Ba2OClF (space group Cmme) by HSE06 => theoretical direct band gap 4.75 eV
SrCd2P2 (space group P-3m1) by HSEsol => theoretical direct band gap 1.51 eV, volumetric mass density 5.36 g/cm3, energy above the convex hull of competing phases -92 meV atom⁻¹; vs measured: band gap 1.29 eV (a direct gap, at 298 K, by photoluminescence, on a powder)